Computed values

Within GGA-PBE, α-gallia is found to have a D_calc of 6.160 g/cm3, a mean nearest-neighbour (NN) spacing of 1.955 Å, a unit-cell edge length a of 5.066 Å, a lattice parameter c of 13.64 Å and a ⟨dNN⟩ (Ga site, 6-fold coordination) of 2.032 Å. In experiments on it, the density is 6.44 g/cm³ (alpha) and a = 4.979, c = 13.429 Å (α (corundum type), 297 K, X-ray diffraction).
trigonal Ta4CN [P-3, no. 147] was studied in GGA-PBEsol, where its E_form equals -0.87 eV/atom.
vanadium aluminium carbide MAX phase (+2.4% [11-20] uniaxial strain, lateral dimensions fixed) was studied in LAK, where its near-Fermi-level density of states (DOS, window half-width ≈ 0.2 eV) equals 0.547 states/eV per atom.
CdZnAsI [R3m] (-3% biaxial strain in the (0001) plane) was studied in PET-OMAD-S (machine-learned potential), where its strain-induced change in total energy equals 18.51 meV atom⁻¹ and its average in-plane stress (tensile positive) equals -3.429 GPa.
Within r²SCAN, tetragonal Zn4GeSiO8 [I-4, no. 82] (+2% [110] uniaxial strain, lateral dimensions fixed) (remark: doubtful) is found to have a directional harmonic mean hole mass ⟨1/mh*⟩⁻¹ of 3.135 m₀.
trigonal ordered MoS1.5Se0.5 [P3m1, no. 156] (+1% [11-20] uniaxial strain, lateral dimensions fixed) was studied in GFN1-xTB (tight binding) (remark: doubtful: it relaxed to a cell whose proportions differ from the given one's by over 8%), where its strain-induced change in total energy equals 0.832 meV atom⁻¹ and its uniaxial tensile stress (negative in compression) equals 1.405 GPa.
β-germanium(IV) nitride [P6_3/m, no. 176] (biaxially strained by +2% in the (0001) plane) was studied in GGA-PBEsol, where its perpendicular strain ε⊥ along the (0001) normal equals -0.826 %.
hexagonal Ba3BPO7 [P6_3mc, no. 186] (uniaxial [0001] strain of -1.5%) was studied in PET-OMAD-S (machine-learned potential), where its volume equals 15.8 Å3/atom.
tetragonal lead disulfide [P4_2/nmc, no. 137] was studied in PET-MAD-S 1.6+D3(BJ) (machine-learned potential) (remark: without LO-TO splitting), where its maximum zone-center phonon frequency (no LO-TO splitting) equals 308 cm⁻¹.
orthorhombic BiVAs2Br2 [Pmm2, no. 25] was studied in r2SCAN+rVV10 (remark: doubtful: it includes the strain energy of another functional's geometry), where its E_form equals -0.52 eV/atom.
Within PBEsol+D3(BJ), rhombohedral KBe2BO3Cl2 [R32, no. 155] is found to have a directional harmonic mean hole mass ⟨1/mh*⟩⁻¹ of 2.071 m₀.
tetragonal CeRhCd2In3 [P-4m2, no. 115] was studied in DFT-LDA, where its near-Fermi-level density of states (DOS, window half-width ≈ 0.2 eV) equals 1.214 states/eV per atom, its electron spin polarization in an energy window around EF equals 53.93 % and its maximum local spin moment equals 0.585 μ_B.
cubic strontium titanium oxide [Pm-3m, no. 221] (lattice fixed to that of CaTiO3) was studied in r²SCAN, where its arithmetic mean of the Voigt and Reuss shear moduli equals 137.2 GPa, its E_Hill equals 342.6 GPa, its elastic stiffness coefficient c11 equals 423.7 GPa, its elastic stiffness coefficient c12 equals 128.6 GPa and its elastic stiffness coefficient c44 equals 130.7 GPa. In experiments on unstrained SrTiO3 (Pm-3m), the shear modulus is 116.8 GPa and the Young's modulus is 285 GPa. In experiments on unstrained SrTiO3 (cubic perovskite, Pm-3m), the C12 is 103 GPa (298 K) and the C44 is 124 GPa (298 K). In experiments on unstrained SrTiO3 (cubic, Pm-3m), the C11 is 316 GPa (single crystal, 298 K, adiabatic).
Within GGA-PBEsol, rhombohedral ordered In1.5Al0.5O3 [R3, no. 146] (strained +3.6% in shear between [1-100] and [0001]) is found to have a CBM effective mass of 0.18 m₀.
trigonal In4Ga4SSe7 [P3m1, no. 156] was studied in PBE+D3(BJ), where its E_form equals -0.51 eV/atom.
ZrSn4S8Se2 [P3m1] (+1.5% biaxial strain in the (0001) plane, other dimensions held) was studied in HSE06@PBE, where its calculated electronic band gap equals 1.55 eV.
Within DFT-LDA, rhombohedral Ag3CuCl2Br2 [R-3m, no. 166] (at 2 GPa) is found to have a calculated electronic band gap of 0.41 eV.
Within PBE0, Janus SnSSe [P3m1, no. 156] ((0001) biaxial strain, ε∥ = +1%, ε⊥ = 0) is found to have a calculated electronic band gap of 2.09 eV. In experiments on SnSSe (alloy, P-3m1), the band gap is 1.59 eV (nanostructure, diffuse reflectance).
Within GGA-PBEsol, trigonal Au2In6Bi [P-3m1, no. 164] is found to have a near-Fermi-level density of states (DOS, window half-width ≈ 0.4 eV) of 0.386 states/eV per atom.
monoclinic HfSSe [P2/m, no. 10] (biaxially strained by +3% in the (100) plane) was studied in PBE+D3(BJ) (remark: doubtful), where its strain-induced change in total energy equals 18.38 meV atom⁻¹.
hexagonal diamond elemental silicon [P6_3/mmc, no. 194] (uniaxial [1-100] strain of -1.2%) was studied in modified Tersoff (force field), where its volume equals 19.9 Å3/atom. In experiments on unstrained Si (Fd-3m), the volume is 20.02 Å³/atom (298 K, diffraction).
Within GFN1-xTB (tight binding), hcp ruthenium metal [P6_3/mmc, no. 194] (biaxially strained by -1.2% in the (11-20) plane) is found to have a volume of 13.8 Å3/atom. Experiment gives unstrained Ru (P63/mmc) a volume of 13.55 Å³/atom (diffraction).
hexagonal LuPtSn [P-62m, no. 189] (biaxially strained by +1% in the (0001) plane) was studied in GGA-PBE, where its near-Fermi-level density of states (DOS, window half-width ≈ 0.2 eV) equals 0.372 states/eV per atom, its strain-induced change in total energy equals 1.484 meV atom⁻¹ and its average in-plane stress (tensile positive) equals 1.017 GPa.
monoclinic InGa4AlP6 [Cm, no. 8] (biaxially strained by +0.5% in the (100) plane) was studied in GGA-PBEsol, where its directional harmonic mean hole mass ⟨1/mh*⟩⁻¹ equals 0.272 m₀, its strain-induced change in total energy equals 0.483 meV atom⁻¹ and its average in-plane stress (tensile positive) equals 0.836 GPa.